Calculated properties

compound	space group	system	method	remark	theoretical energy band gap [eV]	observed
monoclinic ordered Cu₂Zn₀.₅Cd₀.₅SnS₄	C2	+1% biaxial strain in the (001) plane	HSE06	-	1.35	-
monoclinic Ga₂F₃ (gallium fluoride)	C2/m	at 16 GPa	PBEsol0	-	3.03	-
K2PdS2	Immm	-	HSE06	-	2.26	-
LaZn2GeC	Cmcm	+0.8% biaxial strain in the (001) plane	r2SCAN	-	0.00	-
rhombohedral LaMnP₂ (lanthanum manganese phosphide)	R3̄m	on the lattice of LaTiP2	HSE06	-	0.00	-
tetragonal Ni₇Ga intermetallic	I4/mmm	-	HSEsol	-	0.00	-
hexagonal CuSn₆Sb₂ (copper tin antimonide)	P6̄2m	on the lattice of CuIn6Sb2	SG4	-	0.00	-
tetragonal K₃Na₂AuO₂Te	P4̄m2	+1% biaxial strain in the (001) plane	PBEsol	-	1.58	-
tetragonal Mg₃TiRh₄ intermetallic	P4/mmm	+1.2% uniaxial strain along [001]	r2SCAN	-	0.00	-
cubic Ag₃AsO₄ (silver orthoarsenate)	P4̄3n	-1% biaxial strain in the (001) plane	HSE06	doubtful	1.19	unstrained Ag3AsO4 (P-43n): band gap 1.6 eV (powder)
monoclinic CaPdGa intermetallic	P2₁/c	+2% biaxial strain in the (100) plane	HSE06	-	0.00	-
tetragonal ordered Ba₀.₅Sr₀.₅ZrO₃	P4/mmm	-	r2SCAN+rVV10	-	3.79	-
triclinic Sb₄O₂S₂TeSe	P1	-	LC-ωPBE	-	5.57	-
trigonal TiSnPtS₆ (titanium tin platinum sulfide)	P3m1	+1.6% biaxial strain in the (0001) plane	LDA	-	0.17	-
tetragonal MnNiGe₄ (manganese nickel germanide)	P4/mmm	-	BEEF-vdW	-	0.00	-
InGa3Al2As2Sb4	P1	P1 order with 36% unlike pairs	PBE0	-	1.50	-
Mg2SnCdSe4	C2/m	-	B3LYP	-	1.21	-
monoclinic Ta₈NbV₅ intermetallic	Pm	-2% uniaxial strain along [100]	r2SCAN	-	0.00	-
LaClAt2	R3m	-	HSE06+D3	-	2.86	-
Ag3AlS4	Amm2	-	HSE12s	-	0.00	-
hexagonal CaF₂ (calcium fluoride)	P6₃/mmc	-	HSE06	-	8.18	CaF2 (Fm-3m): band gap 12.0 eV (approximate value)
orthorhombic Sr₂Cr₂O₅ (strontium chromium oxide)	Pmmm	-	HSE06	-	0.00	-
tetragonal Ti₂AuAl intermetallic	I4/mmm	-	SCAN+rVV10	-	0.00	-
monoclinic Ti₄CoNi₃Si₄ (titanium cobalt nickel silicide)	Pm	-4.5% uniaxial strain along [010]	PBEsol	-	0.00	-